Computed values

AgAu<sub>3</sub>La<sub>4</sub> (Pmm2)
functional: r²SCAN
σ<sub>abs</sub>/V for a small spherical nanoparticle in water at λ = 400–700 nm: 31 μm²/μm³
σ<sub>abs</sub>/V for a small spherical nanoparticle in water at λ = 700–1350 nm: 5.6 μm²/μm³

AgMnO<sub>8</sub>Se<sub>2</sub> (C2/m)
functional: r²SCAN
effective mass of holes at an angle of 2° to [10−1]: 0.99 m₀
m<sub>h</sub>* along b: 7.8 m₀
effective mass of holes at an angle of 4° to [101]: 43 m₀

C3H12Li2N6O7S (C2/c)
functional: r²SCAN+rVV10
electron m* at 19° relative to [10−1]: 1.4 m₀
electron mass parallel to the b-axis: 1.5 m₀
electron m* at 25° relative to [101]: 4.7 m₀

K<sub>3</sub>Pm<sub>2</sub>Se<sub>6</sub>Tb (C2/m)
functional: HSE
remark: 4f levels left out
theoretical electronic band gap: 2.65 eV

sodium ferrate (Cmcm)
functional: r²SCAN+U
44 component of the elastic stiffness tensor in Voigt notation: 19.3 GPa
55 component of the elastic stiffness tensor in Voigt notation: 26.1 GPa
66 component of the elastic stiffness tensor in Voigt notation: 8.0 GPa

ordered NbW<sub>2.5</sub>Mo<sub>2.5</sub> (C2/m)
functional: r²SCAN
average QTAIM charge of Nb: 0.78 e
average QTAIM charge of W: -0.28 e
average QTAIM charge of Mo: -0.03 e

NaScCrCl6 (C2/c)
functional: r²SCAN+U+rVV10
saturation magnetic polarisation J<sub>s</sub>: 0.22 T

Ca<sub>3</sub>Mg<sub>4</sub>Rh<sub>4</sub> (Immm)
functional: r²SCAN
plasma energy ħω_p: 3.49 eV
Fermi velocity v<sub>F</sub> (rms): 4.82 ×10⁵ m/s
ρλ: 20.9 ×10⁻¹⁶ Ω m²
minimum unscreened plasma frequency: 2.97 eV
maximum Drude plasma frequency: 4.13 eV
resistivity–mean free path product along the best axis: 14.9 ×10⁻¹⁶ Ω m²

CIn<sub>2</sub>NY<sub>4</sub> (P-3m1)
functional: r²SCAN
interband ε<sub>2</sub> averaged over 800–2500 nm: 20

Ca<sub>2</sub>GaZn (Amm2)
functional: r²SCAN
interband imaginary permittivity ε″ at 0.5 eV: 45
interband imaginary permittivity ε″ at 0.75 eV: 30
interband imaginary permittivity ε″ at 1 eV: 29
interband imaginary permittivity ε″ at 1.25 eV: 30
interband imaginary permittivity ε″ at 1.5 eV: 24
interband imaginary permittivity ε″ at 2 eV: 10

Br<sub>6</sub>MnNaNp (P-31c)
functional: HSE
theoretical minimum direct energy gap: 3.80 eV

Cl<sub>9</sub>Cs<sub>3</sub>Eu<sub>2</sub> (P-3m1)
functional: r²SCAN+rVV10
shortest Eu–Cl bond length: 2.59 Å
shortest Cs–Cl bond length: 3.70 Å

UCu5Sn (P63/mmc)
functional: r²SCAN
number of electrons in occupied 5s states per Sn atom: 1.4
centre of gravity of the occupied Sn 5s states with respect to the Fermi energy: -8.05 eV
number of electrons in occupied 5p states per Sn atom: 3.2
centre of gravity of the occupied Sn 5p states with respect to the Fermi energy: -3.28 eV

GeSmTi (P4/nmm)
functional: r²SCAN
unscreened free-electron (Drude) plasma energy: 2.64 eV
smallest principal Drude plasma energy ħω_p: 1.53 eV
lowest plasmon energy ħω_pl: 15.17 eV
solar-weighted absorptance of an optically thick sample: 54 %
VLT (10 nm film): 24 %
hyperbolic bandwidth: 0.00 eV

AsS<sub>3</sub>Te (P2<sub>1</sub>/c)
functional: r²SCAN+rVV10
number of electrons in occupied 4s states per As atom: 1.8
arsenic 4s band centre (filled states only, valence band top at zero): -10.98 eV
number of electrons in occupied 4p states per As atom: 2.7
number of electrons in occupied 5s states per Te atom: 1.9
tellurium 5s band centre (filled states only, valence band top at zero): -11.47 eV
number of electrons in occupied 5p states per Te atom: 3.3

Mn<sub>2</sub>O<sub>8</sub>P<sub>2</sub>Zn (C2/c)
functional: r²SCAN+U
hull distance: 42 meV/atom
crystallographic density D<sub>x</sub>: 4.02 g/cm³

CoCd4Po5 (I-4)
functional: r²SCAN+rVV10
m<sub>e</sub>*: 0.09 m₀

Rh2Zn2Al7 (C2/m)
functional: r²SCAN
4d-projected local density of states at the Fermi level per eV per rhodium atom: 0.21
3d-projected local density of states at the Fermi level per eV per zinc atom: 0.009
3p-projected local density of states at the Fermi level per eV per aluminum atom: 0.17

BaCFe (P4/nmm)
functional: r²SCAN+rVV10
average QTAIM charge of Ba: 0.73 e
average QTAIM charge of Fe: 0.67 e
average QTAIM charge of C: -1.40 e

UNiAl (P-62m)
functional: r²SCAN
plasma energy ħω_p: 1.63 eV
Fermi velocity v<sub>F</sub> (rms): 1.91 ×10⁵ m/s
ρλ: 37.5 ×10⁻¹⁶ Ω m²
minimum unscreened plasma frequency: 1.30 eV
maximum Drude plasma frequency: 2.15 eV
resistivity–mean free path product along the best axis: 20.0 ×10⁻¹⁶ Ω m²

YNi2GeSi (I4mm)
functional: r²SCAN
principal EFG component V<sub>zz</sub> at the Ge site: 5.67 ×10²¹ V/m²
electric field gradient asymmetry η at the germanium nucleus: 0.00
Ge quadrupolar coupling constant C<sub>Q</sub> (absolute value): 26.9 MHz
highest zero-field quadrupole resonance frequency of the Ge nuclei: 4.48 MHz
principal EFG component V<sub>zz</sub> at the Si site: 3.12 ×10²¹ V/m²
electric field gradient asymmetry η at the silicon nucleus: 0.00

MgO<sub>16</sub>Ti<sub>3</sub>V<sub>5</sub> (P1)
functional: r²SCAN+U
ΔH<sub>f</sub>: -2.74 eV per atom

C<sub>2</sub>H<sub>10</sub>Br<sub>2</sub>N<sub>4</sub>OS<sub>2</sub> (P2/c)
functional: r²SCAN+rVV10
theoretical minimum direct energy gap: 3.57 eV

TaV14W (Cmmm)
functional: r²SCAN
shortest V–V bond length: 2.53 Å
shortest Ta–V bond length: 2.62 Å
shortest V–W bond length: 2.62 Å

Tl4YNp3Se8 (R-3m)
functional: r²SCAN+rVV10
μ_Np: 3.72 μB

Ga<sub>2</sub>IrLi<sub>2</sub>Nb<sub>2</sub>Os (P-4m2), recoil-free γ-ray resonance absorption by osmium-189
functional: r²SCAN
Os Mössbauer isomer shift with respect to the ¹⁸⁹Ir source: -0.89 mm/s

fcc cobalt
functional: r²SCAN
11 component of the elastic stiffness tensor in Voigt notation: 287 GPa
12 component of the elastic stiffness tensor in Voigt notation: 176 GPa
44 component of the elastic stiffness tensor in Voigt notation: 167 GPa
experimental value: C11 225 GPa (298 K), C12 160 GPa (298 K), C44 92 GPa (298 K)

LaNi<sub>2</sub>O<sub>4</sub> (C2/c)
functional: r²SCAN+U
number of electrons in occupied 2p states per O atom: 4.9
oxygen 2p band centre (filled states only, valence band top at zero): -2.88 eV

antifluorite sodium oxide
functional: r²SCAN shifted to the HSE06 gap
direct-transition absorption onset at α = 10 × 10⁴ cm⁻¹: 3.89 eV
absorption coefficient at 589 nm from direct transitions: 0.00 per μm
limiting efficiency of a 0.5-micrometre-thick solar cell based on the direct absorption spectrum: 1.2 %

CaGa<sub>4</sub>Rh (Cmcm)
functional: r²SCAN
average QTAIM charge of Ca: 1.35 e
average QTAIM charge of Rh: -1.14 e
average QTAIM charge of Ga: -0.05 e

IrNi<sub>2</sub>Sc<sub>4</sub> (R-3m)
functional: r²SCAN
3d-projected local density of states at the Fermi level per eV per scandium atom: 0.37
3d-projected local density of states at the Fermi level per eV per nickel atom: 0.20
5d-projected local density of states at the Fermi level per eV per iridium atom: 0.083

Cr<sub>2</sub>LiSe<sub>4</sub> (P2/m)
functional: r²SCAN
total magnetic moment per atom: 0.74 μ_B/atom